Computed values

Formula  Space group  System  lab value  Functional  Remark  Theoretical Eg^dir [eV]
chalcopyrite LiInTe₂  I4̄2d, no. 122  -  band gap 1.46 eV (chalcopyrite)  PBE+D3(BJ)  -  1.474
BaSr₂Ti₃O₉  P3̄m1, no. 164  -  -  LDA  -  2.025
naquite (FeSi)  -  -1% axial strain in the [001] direction  unstrained FeSi (cubic FeSi (B20), P213): smallest direct gap 0.07 eV (single crystal, 7 K, spectroscopic ellipsometry)  GW (G0W0@PBE)  doubtful: the k-points may have missed a band edge, or a crossing of bands  0.219
SnTeO₄  Cmmm, no. 65  -  -  r²SCAN  -  2.091
AlN  P6₃/mmc, no. 194  starting prototype: NiAs  AlN (F-43m): smallest direct gap 5.93 eV (film, spectroscopic ellipsometry)  r²SCAN  -  5.394
ordered PbZr₀.₅Ti₀.₅O₃  Amm2, no. 38  -  -  GLLB-SC  -  4.458
YAgOSe  R3m, no. 160  at 4 GPa  -  PBEsol  -  0.553
wurtzite-stannite Ag₂ZnSnS₄  -  -  -  PBEsol  -  0.252
Al₃PAs₂  P3m1, no. 156  (0001) plane strained biaxially by +2.4%  -  GW (G0W0@PBE)  -  2.344
BaNbAsO₆  P312, no. 149  -  -  PW91  -  2.031
ScNbO₄  Cmmm, no. 65  -  ScNbO4 (monoclinic wolframite-type, P2/c): band gap 4.8 eV (powder, UV-vis diffuse reflectance)  r²SCAN  -  2.665
Sc₂Te₃  -  sheet, uniaxial ε = -1% along the shortest lattice translation  -  PBE  -  1.016
PbBi₂Te₄  -  sheet  -  HSE06@PBE  -  1.566
Sn2Si3Ge5  I-4m2  -2.4% biaxial strain in the (001) plane  -  HSE06  doubtful: the step to a band edge, which was taken from another method's bands, may not hold here  0.828
CaMg2Bi2  P-3m1  +1% biaxial strain in the (0001) plane  -  r²SCAN  -  1.045
HfO2  P42/nmc  +1.5% biaxial strain in the (110) plane  unstrained HfO2 (monoclinic, P21/c): smallest direct gap 5.61 eV (powder, 300 K, diffuse reflectance)  TASK  -  5.996
LaYS₃  P3m1, no. 156  -0.5% axial strain in the [112̄0] direction  unstrained LaYS3 (P21/m): band gap 2.0 eV (at an unstated temperature)  GW (G0W0@PBE)  -  3.088
GeSe  -  sheet  -  HSEsol  -  1.343
MoSSe  P6̄m2, no. 187  -  -  rev-vdW-DF2  -  0.730
ScTaO₄  P4̄m2, no. 115  at 4.5 GPa  -  HSE06  -  4.462
La₂ScAlO₆  P4/mmm, no. 123  at 1.5 GPa  -  PBEsol  -  2.848
ordered Ge₀.₁₂₅Si₀.₈₇₅  P4̄3m, no. 215  uniaxial [111] strain of +2%, laterally clamped  -  HSE06@PBE  -  0.922
ordered In₀.₅Al₀.₅P₀.₅Sb₀.₅  R3m, no. 160  in the InAlAsSb lattice  -  HSE06  -  0.652
In₂Ga₃AlN₆  Cm, no. 8  (100) plane strained biaxially by +0.75%  -  PBEsol  -  0.615